WSe3 in P-421m, -1.6% (001) biaxial strain / GFN1-xTB (tight binding) (remark: doubtful: it relaxed to a cell whose proportions differ from the given one's by over 8%) / elastic strain energy: 0.633 meV/atom / mean in-plane normal stress in the tension-positive convention: -0.169 GPa
CdZrH6 in R-3m / SevenNet-l3i5 (machine-learned potential) / cell volume per atom: 8.1 Å³/atom
zinc-blende GaAs / HSE06@PBE / theoretical E_gap: 1.25 eV; vs measured: band gap = 1.35 eV (direct)
PdAg4Cd2In in R-3m, at 6 GPa / PBE / change in cell volume: -5.958 %
AgCrSSe in R3m, at 3 GPa / PBE / change in cell volume: -3.842 %
B2 CoTi in Pm-3m / PW91 / formation energy from the elements: -0.41 eV atom⁻¹; vs measured: formation enthalpy = -82.6 kJ/mol (298 K, direct synthesis calorimetry)
Ga5As4Sb in R3m, ε_[0001] = -2.4%, uniaxial / PET-OMat-S (machine-learned potential) / cell volume per atom: 24.7 Å³/atom
BiSb3Te6 in Cm, -2% biaxial strain in the (001) plane / PBE+D3(BJ) / d_max from Sb to its first coordination shell: 3.261 Å / relative change in the (001) interplanar spacing: 2.834 %